TlRbSe in #160 by r2SCAN => energy of formation -0.87 eV/atom
TlAgTe in #63 by HSE06 (remark: doubtful: it includes the strain energy of another functional's geometry) => energy of formation -0.28 eV/atom; vs measured: TlAgTe (Pnma): formation enthalpy = -64 kJ/mol (at 298 K, by electromotive force measurements)
PdMn2Hf3 in #123 by SevenNet-0 (machine-learned potential) => energy of formation -0.42 eV/atom
AlCuTa2 in #139 by SevenNet-l3i5 (machine-learned potential) => energy of formation -0.10 eV/atom
Li2SrTe2 in #139 by vdW-DF3-opt2 => energy of formation -1.27 eV/atom
Y4LaAl5 in P4/mmm by AM05 (remark: doubtful: it includes the strain energy of another functional's geometry) => energy of formation -0.40 eV/atom
ScKTeSe in #1 by HSE06 => energy of formation -1.63 eV/atom
Al4Ni3Pt in #229 by rMS-RPBEl => energy of formation -0.76 eV/atom
LiNaCsAs in #160 by LDA => energy of formation -0.48 eV/atom
Cd4MgTeS4 in #44 by PET-OMat-S (machine-learned potential) => energy of formation -0.71 eV/atom
AgPtBa6 in #38 by r2SCAN+D3(BJ) => energy of formation -0.28 eV/atom
Ag2LiAsTe4 in I-4 by r2SCAN+D3(BJ) (remark: doubtful: it includes the strain energy of another functional's geometry) => energy of formation -0.16 eV/atom